| Crystal | Symmetry | System | lab value | Functional | Remark | Result |
|---|---|---|---|---|---|---|
| cubic GeTe | No. 225 | - | GeTe (R3m): optical gap 0.5 eV | PBE | - | theoretical band gap 0.38 eV |
| BaMnSb2 | No. 139 | at 8 GPa | - | HSE06 | - | magnetic moment 0.00 μB per atom |
| MnCoAs | No. 25 | - | - | PBE | - | magnetic moment 0.99 μB per atom |
| ordered CdCl1.5Br0.5 | No. 187 | - | - | r2SCAN | without LO-TO splitting | highest zone-center phonon 296 cm⁻¹ |
| HfZrS4 | P-1 | - | - | r2SCAN+rVV10 | doubtful: it includes the strain energy of another functional's geometry | formation energy -1.87 eV per atom |
| ZrWN2 | P-6m2 | - | - | PBE | - | volume 12.9 Å³ per atom |
| SiO2 | No. 227 | at 4.5 GPa | SiO2 (Fd-3m) at ambient pressure: volume 15.04 Å³/atom (diffraction) | PBE | - | volume 16.8 Å³ per atom |
| GeSSe | No. 156 | - | - | PBE+D3(BJ) | - | bulk modulus 39 GPa |
| PtNi3GeSi3 | No. 6 | - | - | PET-OMat-S (machine-learned potential) | - | lowest optical phonon at the zone centre (negative if imaginary) 95.17 cm⁻¹ |
| InAlO3 | R-3c | - | - | SevenNet-l3i5 (machine-learned potential) | - | formation energy -2.19 eV per atom |
| SnSi5 | No. 44 | -3% biaxial strain in the (001) plane | - | PBEsol | - | lattice constant a 3.846 Å; lattice constant b 11.54 Å; lattice constant c 5.768 Å; density 3.364 g/cm³; mean distance to the nearest neighbour 2.359 Å; shortest distance from Sn to its first shell of neighbours 2.533 Å |
| 1T-TaSe2 | P-3m1 | -1.5% biaxial strain in the (0001) plane | - | PBE+D3(BJ) | - | density of states within about 0.2 eV of the Fermi level 0.459 states/eV per atom; mean Fermi velocity 6.124 10⁵ m/s; energy relative to the unstrained cell 5.450 meV/atom; mean in-plane stress, positive in tension -2.628 GPa |
| ordered Ba0.5Ca0.5TiO3 | No. 123 | - | - | LDA | doubtful | hole mass (harmonic mean over directions) 1.141 m_e |
| ordered W0.5Mo0.5Se0.75Te1.25 | No. 156 | +2% uniaxial strain along [0001], other dimensions held | - | LDA | doubtful | electron effective mass 0.46 electron masses |
| ordered Mg0.5Zn0.5O | No. 160 | at 2 GPa | - | PBE | - | volume 12.3 Å³ per atom |
| rutile HfO2 | No. 136 | - | HfO2 (P21/c): highest zone-centre phonon 773 cm⁻¹ (Raman scattering) | PET-OMat-S (machine-learned potential) | without LO-TO splitting | highest zone-center phonon 775 cm⁻¹ |